First-principles data

compound & symmetry & system & theory & remark & result & observed \\
\hline
C₈Hf₅Ti₃ & #8 & B replacing C (B_C) (site 4 of 8), 1/24 substitution & r²SCAN & - & length of lattice vector a 5.566 angstrom; lattice constant b 3.213 angstrom; cell parameter along the c axis 20.98 angstrom; ⟨dNN⟩ (dopant site, 6-fold coordination) 2.338 angstrom; volume change per atom 0.387 % & - \\
LaP₂PdRh(100) slab & #129 & 4.2-Å-thick slab & HSE06 & - & theoretical energy band gap 0.00 eV & - \\
Br₆IK & #2 & neutral O in an interstitial position (Oᵢ), relative to the pure elements, supercell of 24 atoms & HSE06 & doubtful: it includes the strain energy of another functional's geometry & E_form 0.82 eV & - \\
K2Te3 & Pnma & Bi substituting for Te (6-fold site), 1 in 24 & PBEsol & doubtful: it relaxed to a cell whose proportions differ from the given one's by over 8% & ΔE_sub 0.32 eV & - \\
Ge₄NiPt₂(11-20) slab & #166 & 9.8-Å-thick slab & HSE06 & - & density of states within about 0.2 eV of the Fermi energy 0.356 states/eV per atom & - \\
KTe₂Y & #166 & - & GLLB-SC & - & theoretical energy band gap 2.70 eV & - \\
Rb₃Se₃TaTe & #36 & - & mTASK & - & hole effective mass (harmonic mean over directions) 1.769 m_0 & - \\
Ge₂Te₃(11-20) slab & #166 & 8.1-Å-thick slab & WC & - & work function 4.78 eV & - \\
ilmenite-type calcium tin oxide & - & Cd replacing Sn (Cd_Sn), 1/6 substitution & rev-vdW-DF2 & - & theoretical maximum gap around the Fermi energy 2.373 eV; theoretical highest occupied to lowest unoccupied eigenvalue gap 0.422 eV & undoped CaSnO3 (R-3): band gap 4.4 eV (powder, optical absorption) \\
BaPt2Zn4 & P42/mnm & (100) surface, 11.8 Å film & r2SCAN-L & - & density of states within about 0.2 eV of the Fermi energy 0.348 states/eV per atom & - \\
Ga₅LaRh & #123 & neutral B in an interstitial position (Bᵢ), 28-site supercell & r²SCAN & - & density of states within about 0.4 eV of the Fermi energy 0.339 states/eV per atom & - \\
HfS₆Se₂Sn₃ & #12 & P replacing S (P_S) (next to 3 Sn), 1/12 substitution & r²SCAN & - & net μ_spin per cell 1 μB; largest atomic spin magnetic moment 0.433 μB & - \\